DFT results

With HSE, we obtain for Ra₂CuSeO₆ [I4/mmm] an atomic volume of 13.5 A^3/atom.

With r²SCAN, we obtain for double perovskite strontium aluminum niobate(210) surface an E_surf of 1.50 J m-2.

With r²SCAN, we obtain for Ca(SCN)₂ (calcium thiocyanate) [C2/c] a B0 of 33 GPa.

Calculations on the (112) surface of beta-CdP2 [P43212] with r²SCAN yield an E_surf of 0.67 J m-2.

Calculations on NbNiGe(112) surface [Pnma] (NM calculation) with r²SCAN yield a work function of 4.65 eV.

With r2SCAN+U, we obtain for K3MgCo2F9 [P4/mmm] a shear modulus G of 43 GPa and an E of 109 GPa.

With an optimally tuned hybrid with spin-orbit coupling, we obtain for SrZn2N2 [P-3m1] a computed band gap of 1.57 eV. In the lab, it shows a band gap of 1.6 eV (powder).

Calculations on In₂As₂Te₅ [P-3m1] with vdW-DF-cx yield a net spin moment of 0.00 μB per atom.